{"formula": "Al₅GaN₆", "sg": "P31m, no. 157", "xc": "DFT (r2SCAN)", "compression modulus [GPa]": 210}
{"formula": "C₂ClFLa₂P₄", "sg": "Pm, no. 6", "xc": "r2SCAN+SOC", "volume [Å³/atom]": 22}
{"formula": "Ge₃PbSi₈", "sg": "P3m1, no. 156", "xc": "GFN1-xTB (tight binding)", "D(E) averaged from about 0.4 eV below to about 0.4 eV above E_F [states/eV per atom]": 0.180}
{"formula": "InLiTe₂", "sg": "P-3m1, no. 164", "case": "uniaxial [11-20] strain of +1.5%", "xc": "hybrid DFT (HSE06)", "calculated band gap [eV]": 0.7, "experiment": "unstrained InLiTe2 (chalcopyrite, I-42d): band gap = 1.46 eV"}
{"formula": "AgGaSeTe", "sg": "I2₁2₁2₁, no. 24", "xc": "PET-OMAD-S (machine-learned potential)", "G_Hill [GPa]": 15.48, "isotropic Young's modulus in the Voigt–Reuss–Hill (VRH) scheme [GPa]": 42.04, "ν (Hill average)": 0.358, "speed of sound (longitudinal, polycrystalline) [km/s]": 3.443, "S-wave velocity of the polycrystalline material [km/s]": 1.620, "Θ_D (elastic) [K]": 180.8}
{"formula": "O₄SiSn", "sg": "I-4, no. 82", "case": "uniaxial [100] strain of -2.4%", "xc": "N12", "calculated band gap [eV]": 3.6}
{"formula": "HfRuSc₄", "sg": "P4/mmm, no. 123", "xc": "DFT-LDA", "volume [Å³/atom]": 20}
{"formula": "Ti3Mo2Pt", "sg": "P4/mmm", "xc": "HISS", "lowest optical-branch frequency at the BZ center (negative for an imaginary mode) [cm-1]": 41.83}
{"formula": "Au₂Nb", "sg": "P6/mmm, no. 191", "case": "under an applied pressure of 12 GPa", "xc": "hybrid DFT (HSE06)", "remark": "without LO-TO splitting", "highest phonon wavenumber at q = 0 (without LO–TO splitting) [cm-1]": 192}
{"formula": "Bi₄GeHg₂Sn", "sg": "I-4, no. 82", "xc": "hybrid DFT (HSE06)", "E_f [eV atom⁻¹]": 0.1}
{"formula": "Mg₂O₇V₂", "sg": "C2/m, no. 12", "case": "-1.5% (100) biaxial strain", "xc": "hybrid DFT (HSE06)", "calculated band gap [eV]": 4.1}
{"formula": "Mn3Si", "sg": "Pm-3m", "case": "on the lattice of Mn3Ge", "xc": "DFT (r2SCAN)", "net spin moment [μB per atom]": 2.3}
{"formula": "Cl₄LiY", "sg": "C2/m, no. 12", "xc": "r2SCAN+D3(BJ)", "remark": "without LO-TO splitting", "highest phonon wavenumber at q = 0 (without LO–TO splitting) [cm-1]": 312}
{"formula": "CFe₂Ga₂Y", "sg": "P4/mmm, no. 123", "xc": "DFT (PBEsol)", "D(E) averaged from about 0.2 eV below to about 0.2 eV above E_F [states/eV per atom]": 0.602, "G_Hill [GPa]": 115.8, "isotropic Young's modulus in the Voigt–Reuss–Hill (VRH) scheme [GPa]": 283.3, "C11 [GPa]": 370.8, "C12 [GPa]": 109.1, "C13 [GPa]": 87.77}
{"formula": "Mg₃O₅Zn₂", "sg": "R-3m, no. 166", "case": "+1.6% (0001) biaxial strain", "xc": "rigid-ion Morse (force field)", "elastic strain energy [meV atom⁻¹]": 5.205, "⟨σ_∥⟩ (tension positive) [GPa]": 5.438}
{"formula": "BaTiO3", "sg": "C2221", "xc": "SevenNet-l3i5 (machine-learned potential)", "volume [Å³/atom]": 14, "experiment": "BaTiO3 (R3m): volume = 12.84 Å³/atom (diffraction)"}
{"formula": "Tl2CdGeS4", "sg": "I-42m", "xc": "PET-MAD-S 1.6 (machine-learned potential)", "compression modulus [GPa]": 30}
{"formula": "GeSi₂Sn₃", "sg": "Cm, no. 8", "xc": "MACE-MPA-0 (machine-learned potential)", "frequency of the highest optical mode at Γ in the computed cell [cm-1]": 297.3, "energy relative to the composition-weighted average of SnGe and SnSi in their Imm2 forms [meV atom⁻¹]": 18.22}
{"formula": "In3PO7", "sg": "R3m", "xc": "r2SCAN+rVV10", "calculated direct gap E_g,dir [eV]": 2.749}
{"formula": "As₂BeCs₄", "sg": "R-3m, no. 166", "xc": "DFT-LDA", "volume [Å³/atom]": 39}
{"formula": "Al₂LaSc", "sg": "P4/mmm, no. 123", "xc": "DFT (r2SCAN)", "D(E) averaged from about 0.2 eV below to about 0.2 eV above E_F [states/eV per atom]": 0.520, "average band velocity magnitude at E_F [10⁵ m/s]": 4.282, "unscreened plasma energy averaged over polarisation directions [eV]": 3.825, "free-carrier plasma energy in the ab plane [eV]": 4.005, "ħω_p,c [eV]": 3.436, "⟨ρλ⟩ (orientational average) [10⁻¹⁶ Ω m²]": 18.62}
{"formula": "Mg3SSeTe", "sg": "Imm2", "xc": "hybrid DFT (HSE06)", "unit cell dimension a [Å]": 4.277, "unit-cell parameter b [Å]": 4.280, "c-axis length [Å]": 17.88, "crystallographic density D_x [g cm⁻³]": 3.162, "mean nearest-neighbor separation [Å]": 2.568, "average distance d_avg from Mg to the 4 nearest atoms [Å]": 2.611}
{"formula": "CdPt", "sg": "P4/nmm, no. 129", "xc": "WC", "remark": "doubtful", "average band velocity magnitude at E_F [10⁵ m/s]": 6.686}
{"formula": "weberite O₇Sb₂Sr₂", "case": "(001) biaxial strain, ε_∥ = -2.4%, ε_⊥ = 0", "xc": "RS-DDH", "calculated direct gap E_g,dir [eV]": 5.185}